Mn2FePt2Ni7 [Cmmm, #65], neutral Ni on the Mn site, 24-atom cell; SOGGA11; density of states within about 0.4 eV of the Fermi level: 1.196 states/eV per atom; spin polarisation near the Fermi level: -18.85 %; net spin moment of the cell: 25.87 μB; largest spin moment on one atom: 3.284 μB
CeS2 (cerium disulfide) [P4/nmm, #129]; r2SCAN; volume: 21 Å³/atom [experimental value: CeS2 (Pnma): volume = 22.42 Å³/atom (diffraction)]
Ba2LaRuO6 [R-3, #148]; PBEsol+DMFT (remark: not the ground state); largest lasting moment of a d shell in the paramagnet: 2.409 μB; largest instantaneous moment of a d shell: 2.719 μB
Mg3Zn3S5Se [Cm], (010) surface, 11.8 Å film; r2SCAN; ionization potential: 6.3 eV